Calculated properties

HfSiC2 (space group R3m, no. 160), (11-20)-oriented surface, 9.9 Å film
functional: DFT-PBE
CBM depth below vacuum: 2.90 eV

Zn3SSeTe (space group P3m1, no. 156), (11-20)-oriented surface, 8.2 Å film
functional: PBE0@PBE
E_vac − E_VBM: 6.50 eV

ordered MoAs0.5P0.5 (space group Pmc21, no. 26), (010)-oriented surface, 19.2 Å film
functional: DFT (LDA)
near-Fermi-level density of states (DOS, window half-width ≈ 0.2 eV): 0.639 states/eV per atom

CsGdCdTe3 (space group Cmcm, no. 63), neutral Te vacancy (V_Te) (3-fold site), 36-atom cell, from the pure elements
functional: DFT-PBEsol
defect formation enthalpy ΔHf: 2.17 eV

ordered Ta0.5Nb0.5N (space group Imm2, no. 44), neutral Nb vacancy (V_Nb), 36-atom cell
functional: DFT-PBEsol
avg. 1NN radial relaxation around the defect (+ outward, − inward): 0.100 Å
greatest distance moved by any host atom: 0.108 Å

Mn3Sn (space group P63/mmc), (0001) surface, 4.2 Å film
functional: DFT-PBEsol
total magnetic moment per atom: 2.08 μB/atom

ordered Ge0.75Si0.25 (space group P-4m2, no. 115), neutral Ge vacancy (V_Ge) (next to 2 Ge and 2 Si), 32-atom cell
functional: DFT-PBEsol
avg. 1NN radial relaxation around the defect (+ outward, − inward): -0.377 Å
greatest distance moved by any host atom: 0.482 Å

In3GaSe3S (space group Pm, no. 6), isolated sheet, 2 layers
functional: PBE0@PBE
computed bandgap: 2.42 eV

WPtNi (space group Imm2, no. 44), (010)-oriented surface, 9.4 Å film
functional: DFT-PBEsol
near-Fermi-level density of states (DOS, window half-width ≈ 0.2 eV): 0.934 states/eV per atom

Ga2NAs (space group R3m, no. 160), (11-20)-oriented surface, 7.2 Å film
functional: DFT-r2SCAN
CBM depth below vacuum: 4.35 eV

WS3 (space group Imma, no. 74)
functional: DFT-PBEsol
lattice parameter a: 6.711 Å
unit-cell edge length b: 8.151 Å
cell length c: 5.501 Å

MgZnO2 (space group R3m), (11-20) surface, 6.5 Å film
functional: HSEsol
CBM depth below vacuum: 3.27 eV

RuPdSi4 (space group R-3m, no. 166), Ge dopant on a Si site (Ge_Si) (10-fold site), 1 in 16
functional: DFT-r2SCAN
remark: doubtful: it includes the strain energy of another functional's geometry
substitutional energy: 0.45 eV

marcasite LiO2
functional: DFT-PBE
atomic volume: 8.9 Å³/atom
measured: volume = 9.61 Å³/atom (diffraction)

alpha-SnSe, isolated sheet, 2 layers
functional: DFT (LDA)
CBM depth below vacuum: 3.91 eV
measured: SnSe (orthorhombic (GeS-type, Pnma)): electron affinity = 4.03 eV ((100) face, photoemission plus optical absorption)

HCdOCl (space group P63mc, no. 186), (11-20)-oriented surface, 5.5 Å film
functional: DFT-r2SCAN
surface formation energy: 0.50 J m⁻²

NbWCN (space group Cm, no. 8)
functional: DFT (LDA)
atomic volume: 10.3 Å³/atom

PbS, (001)-oriented film, about 12 Å thick, with Hg for the outermost Pb
functional: rev-vdW-DF2
near-Fermi-level density of states (DOS, window half-width ≈ 0.2 eV): 0.442 states/eV per atom

Na5NiSO2 (space group P4/mmm, no. 123), neutral N at an interstitial site (N_i), 36-atom cell
functional: DFT-PBEsol
remark: doubtful
near-Fermi-level density of states (DOS, window half-width ≈ 0.4 eV): 0.291 states/eV per atom
spin polarization near the Fermi level: -67.35 %

layered hexagonal AlN, (10-10)-oriented surface, 11.5 Å film
functional: WC
remark: doubtful: it includes the strain energy of another functional's geometry
surface formation energy: 2.02 J m⁻²

Mg2CoZnO4 (space group Pmm2, no. 25), In dopant on a Co site (In_Co), 1 in 4
functional: DFT-PBEsol
remark: doubtful: the moment doesn't fit the electron count, so bands are partly filled on this k-mesh
net magnetic moment of the simulation cell (spin only): 2.66 μB
largest local magnetic moment (spin contribution): 2.331 μB

W3Ge2Si4 (space group Fmm2, no. 42), (010)-oriented surface, 6.9 Å film
functional: DFT (LDA)
near-Fermi-level density of states (DOS, window half-width ≈ 0.2 eV): 0.716 states/eV per atom

cubic V3Si
functional: PW91
remark: doubtful
near-Fermi-level density of states (DOS, window half-width ≈ 0.4 eV): 1.182 states/eV per atom

LiHg3 (space group P63/mmc, no. 194), (0001)-oriented surface, 7.2 Å film
functional: DFT-PBEsol
remark: doubtful
near-Fermi-level density of states (DOS, window half-width ≈ 0.2 eV): 0.438 states/eV per atom

PtZn2 (space group Fm-3m), neutral H interstitial, 24-atom cell
functional: DFT-PBE
near-Fermi-level density of states (DOS, window half-width ≈ 0.4 eV): 0.307 states/eV per atom

MnP-type IrSi (space group Pnma)
functional: DFT-PBE
remark: doubtful: it includes the strain energy of another functional's geometry
formation energy per atom: -0.65 eV atom⁻¹
measured: formation enthalpy = -133.89 kJ/mol, or -0.69383 eV/atom

NaMnP (space group P4/nmm, no. 129), (100)-oriented surface, 5.6 Å film
functional: SevenNet-0 (machine-learned potential)
surface formation energy: 0.83 J m⁻²

TlBS3 (space group P21/c, no. 14), (010)-oriented surface, 11.8 Å film
functional: r²SCAN+rVV10
remark: doubtful: it includes the strain energy of another functional's geometry
surface formation energy: 0.21 J m⁻²

BiSbSeTe2 (space group Cm)
functional: DFT (LDA)
remark: doubtful: it includes the strain energy of another functional's geometry
formation energy per atom: -0.21 eV atom⁻¹

CsCl-type LiPd, (110)-oriented surface, 4.2 Å film
functional: DFT-PBEsol
near-Fermi-level density of states (DOS, window half-width ≈ 0.2 eV): 0.473 states/eV per atom

GaAl5As2P4 (space group Pm, no. 6)
functional: GFN1-xTB (tight binding)
atomic volume: 21.6 Å³/atom

orthorhombic GeSe, isolated sheet, 3 layers
functional: rev-vdW-DF2
CBM depth below vacuum: 3.82 eV
measured: GeSe (Pnma): electron affinity = 4.27 eV (ionisation energy less the band gap)